DFT results

Calculations on rocksalt silver chloride with PBE0 yield a static dielectric constant of 13.9. Experimentally, it has a static permittivity of 12.3 (cerargyrite).
Calculations on L12 Pd3La (Pm-3m, No. 221) with optB86b-vdW yield a volume of 18.4 Å³ per atom. In the lab, it shows a volume of 18.85 Å³/atom (diffraction).
Calculations on ZnB12O24H10 (P21/c, No. 14) with PBE+D3 yield a volume of 9.0 Å³ per atom. In the lab, it shows a volume of 8.94 Å³/atom (296 K, diffraction).
With optB86b-vdW, we obtain for CuAl2O4 (Fd-3m) a lattice constant a of 8.120 Å. In the lab, it shows a = 8.09 Å (H1_1 (spinel type), diffraction).
With vdW-DF3-opt2, we obtain for calcium metagermanate perovskite (Pnma, No. 62) a lattice constant a of 5.327 Å, a lattice constant b of 7.482 Å and a lattice constant c of 5.281 Å. Experimentally, it has a = 5.269, b = 7.445, c = 5.261 Å (diffraction, on the paper's own axes).
Calculations on Sn4Ni3 (C2/m, No. 12) with r2SCAN yield an elastic constant C66 of 50.2 GPa.
Calculations on thorium dioxide (Fm-3m, No. 225) with B3LYP yield a lattice constant a of 5.642 Å. Experimentally, it has a = 5.584 Å (C1 (fluorite)).
Calculations on BiRbGeS4 (P21/c, No. 14) with vdW-DF3-opt2 yield a volume of 26.8 Å³ per atom. Experiment gives it a volume of 27.41 Å³/atom (153 K, diffraction).
With rev-vdW-DF2, we obtain for molybdenum pentafluoride (C2/m, No. 12) a lattice constant a of 9.606 Å, a lattice constant b of 14.327 Å, a lattice constant c of 5.163 Å and a cell angle β of 96.25 degrees. Measurements on it find a = 9.472, b = 14.12, c = 5.086 Å (single crystal, 100 K, single-crystal XRD, on the paper's own axes).
With r2SCAN0, we obtain for scheelite-type barium tungstate a static dielectric constant of 8.3. When it is measured, the static permittivity is 8.4 (powder, microwave permittivity measurement).
Calculations on C15 V2Ta (Fd-3m, No. 227) with HSE06+D3 yield a magnetic moment of 0.16 μB per atom.
Calculations on anatase TiO2 (I41/amd) with optB88-vdW yield a formation energy of -3.32 eV per atom. In experiments on TiO2 (I41/amd), the formation enthalpy is -938.7 kJ/mol (anatase, 298.15 K).
With r2SCANh, we obtain for Ir2Ho (Fd-3m, No. 227) a formation energy of -0.94 eV per atom.
Calculations on γ-Ni31Si12 with r2SCANh yield a magnetic moment of 0.00 μB per atom.
With PBE+D3, we obtain for alpha-Bi2O3 (P21/c) a lattice constant a of 5.888 Å, a lattice constant b of 8.119 Å, a lattice constant c of 7.466 Å and a cell angle β of 112.36 degrees. As measured, it has a = 5.849, b = 8.166, c = 7.51 Å (monoclinic alpha, P21/c setting, on the paper's own axes).
Calculations on MnP-type cobalt monophosphide with PBEsol yield an elastic constant C33 of 357 GPa, an elastic constant C44 of 127 GPa and an elastic constant C66 of 132 GPa.
With AM05, we obtain for ZnLi2Ge (F-43m, No. 216) a formation energy of -0.31 eV per atom.
Calculations on Tb2Ba3P4S16 (Pbcn, No. 60) with r2SCAN+D4 yield a volume of 24.9 Å³ per atom. In experiments on Tb2Ba3P4S16 (Pbcn), the volume is 24.74 Å³/atom (293 K, diffraction).
Calculations on scheelite-type PbWO4 (I41/a) with PET-OMATPES (a learned potential that was trained on r2SCAN), at its own relaxed structure and not DFT's yield a volume of 15.1 Å³ per atom. In experiments on it, the volume is 14.81 Å³/atom (290 K, diffraction).
With PBE0, we obtain for L21 InTiNi2 a lattice constant a of 6.064 Å. When InTiNi2 (Fm-3m) is measured, a = 6.099 Å (Cu2MnAl type).
With revTPSS, we obtain for rubidium graphite (Fddd, No. 70) a lattice constant a of 4.968 Å, a lattice constant b of 8.605 Å and a lattice constant c of 22.609 Å. In the lab, it shows a = 4.926, b = 8.532, c = 22.471 Å (X-ray diffraction, on the paper's own axes).
With rVV10, we obtain for SnGa4Ba4Se12 (P-421c, No. 114) a volume of 30.0 Å³ per atom. In the lab, it shows a volume of 28.69 Å³/atom (153 K, diffraction).
With r2SCAN+D3, we obtain for rocksalt rubidium iodide an electronic permittivity of 2.69. Experimentally, it has an electronic permittivity of 2.59.
With optB86b-vdW, we obtain for laurite (ruthenium disulfide) a formation energy of -0.66 eV per atom. In the lab, it shows a formation enthalpy of -49.2 kcal/mol (298 K).
Calculations on beta-magnesium molybdate with HSE06 yield a lattice constant a of 10.301 Å, a lattice constant c of 7.028 Å and a cell angle β of 106.64 degrees.
Calculations on Mo10Ag6O33 (P-1, No. 2) with PBEsol (remark: it relaxed far from the starting structure) yield a formation energy of -1.61 eV per atom.
With HSE06, we obtain for Hg3Cs2S4 (Ibam, No. 72) (on the r2SCAN+rVV10 structure) a calculated least direct gap of 2.90 eV. Experiment gives it a band gap of 2.81 eV (direct).
Calculations on B4 zinc oxide with BLYP yield an elastic constant C33 of 198 GPa, an elastic constant C44 of 40.1 GPa and an elastic constant C66 of 45.0 GPa. Measurements on it find a C33 of 210.9 GPa (single crystal), a C44 of 42.3 GPa (single crystal) and a C66 of 44.29 GPa (wurtzite).
Calculations on Al2Ca3Si3O12 (Ia-3d, No. 230) with rev-vdW-DF2 yield an elastic constant C33 of 306 GPa, an elastic constant C44 of 97.5 GPa and an elastic constant C66 of 97.5 GPa. Experimentally, Al2Ca3Si3O12 (Ia-3d) has a C44 of 102.9 GPa (grossular garnet, single crystal, 300 K).
Calculations on tetragonal cesium superoxide with PBEsol yield a volume of 22.4 Å³ per atom. Measurements on it find a volume of 24.55 Å³/atom (diffraction).
With vdW-DF3-opt2, we obtain for cubic vanadium monoxide a spin moment of V of 1.70 μB.
With vdW-DF2, we obtain for MnPSe3 (R-3) a formation energy of -0.25 eV per atom.